Calculations on SrY4Se5 in R-3m with r2SCAN meta-GGA yield an average volume per atom of 25.0 A^3/atom.
Calculations on ordered In0.25Ga0.75Te in I422, #97 with r2SCAN meta-GGA yield an average volume per atom of 29.8 A^3/atom.
With r²SCAN+U, we obtain for momoiite (Mn3O12Si3V2) an average volume per atom of 10.4 A^3/atom. In experiments on it, the volume is 10.35 Å³/atom (diffraction).
With r2SCAN meta-GGA, we obtain for Pr3Pt3Sb4 in I-43d, #220 an average volume per atom of 24.9 A^3/atom.
With HSE06 hybrid DFT, we obtain for delafossite CuGaO2 in R-3m an average volume per atom of 11.0 A^3/atom. As measured, it has a volume of 11.32 Å³/atom (diffraction).
With r²SCAN+rVV10, we obtain for Hg3STe2 in Imm2, #44 an average volume per atom of 31.4 A^3/atom.
Calculations on Ag2GeMgS4 in I-4, #82 with r2SCAN meta-GGA yield an average volume per atom of 22.3 A^3/atom.
Calculations on O7Te3Tl2 in P-1, #2 with r²SCANh yield an average volume per atom of 18.4 A^3/atom.
Calculations on Fe2O6W in P42/mnm, #136 with r²SCAN+U yield an average volume per atom of 10.7 A^3/atom. When Fe2O6W (Pbcn) is measured, the volume is 10.59 Å³/atom (diffraction).
Calculations on Gd4Mo4O11 in Pbam with r2SCAN meta-GGA yield an average volume per atom of 13.0 A^3/atom. Experiment gives Gd4Mo4O11 (Pbam) a volume of 12.93 Å³/atom (293 K, diffraction).
Calculations on Cs2GeF6 (caesium hexafluorogermanate) in Fm-3m, #225 with r2SCAN meta-GGA yield an average volume per atom of 20.1 A^3/atom. In the lab, it shows a volume of 20.18 Å³/atom (diffraction).
With r2SCAN meta-GGA, we obtain for MgCdSi2P4 in I-4 an average volume per atom of 21.0 A^3/atom.
Calculations on Ga2GeO5 in Pnnm with r2SCAN meta-GGA yield an average volume per atom of 12.3 A^3/atom.
With r²SCAN+rVV10, we obtain for GaGeTi in Cmcm, #63 an average volume per atom of 15.7 A^3/atom.
Calculations on Pr2C2H in C2/c, #15 with r2SCAN meta-GGA yield an average volume per atom of 18.3 A^3/atom.
With HSE06 hybrid DFT, we obtain for AcAs in Fm-3m, #225 an average volume per atom of 33.2 A^3/atom.
With r²SCAN+rVV10, we obtain for alpha-gallium germanium telluride an average volume per atom of 27.7 A^3/atom.
Calculations on Cl (elemental chlorine) in Cmce, #64 with HSE06 hybrid DFT yield an average volume per atom of 36.5 A^3/atom. In experiments on Cl (P42/ncm), the volume is 28.03 Å³/atom (diffraction).
Calculations on Ca2SiO4 in Fd-3m with HSE06 hybrid DFT yield an average volume per atom of 12.1 A^3/atom. In the lab, Ca2SiO4 (P21/c) shows a volume of 12.32 Å³/atom (diffraction).
Calculations on hexagonal GST147 with r²SCAN+D4 yield an average volume per atom of 31.9 A^3/atom.
Calculations on Ba2PbBiO6 in C2/m with r2SCAN meta-GGA yield an average volume per atom of 16.2 A^3/atom.
Calculations on GaHfRh in Pnma, #62 with r²SCAN+rVV10 yield an average volume per atom of 16.5 A^3/atom.
With r2SCAN meta-GGA, we obtain for Hf5N2 in C2/c an average volume per atom of 16.5 A^3/atom.
Calculations on Te4Y3 in C2/m, #12 with r²SCAN+rVV10 yield an average volume per atom of 32.5 A^3/atom.
With r2SCAN meta-GGA, we obtain for CaCu6Ge2 in C2/m an average volume per atom of 15.6 A^3/atom.
Calculations on NaTl3 in I4/mmm with r2SCAN meta-GGA yield an average volume per atom of 28.1 A^3/atom.
Calculations on α-diarsenic triselenide with r²SCAN+rVV10 yield an average volume per atom of 26.1 A^3/atom. Measurements on it find a volume of 25.62 Å³/atom (diffraction).
With r²SCAN+rVV10, we obtain for As2Ni5Sn in I4/mmm, #139 an average volume per atom of 15.1 A^3/atom.
With r2SCAN meta-GGA, we obtain for AlPSZn in R3m, #160 an average volume per atom of 20.1 A^3/atom.
With r²SCAN+rVV10, we obtain for Ba(BF4)2 in C2/m an average volume per atom of 12.3 A^3/atom. Experimentally, it has a volume of 12.61 Å³/atom (200 K, diffraction).
Calculations on B2 nickel monoaluminide in Pm-3m, #221 with DFT (PBEsol) yield an average volume per atom of 11.7 A^3/atom. As measured, it has a volume of 11.96 Å³/atom (diffraction).
Calculations on HfO12Rb2Te3 in R-3m, #166 with r2SCAN meta-GGA yield an average volume per atom of 15.1 A^3/atom.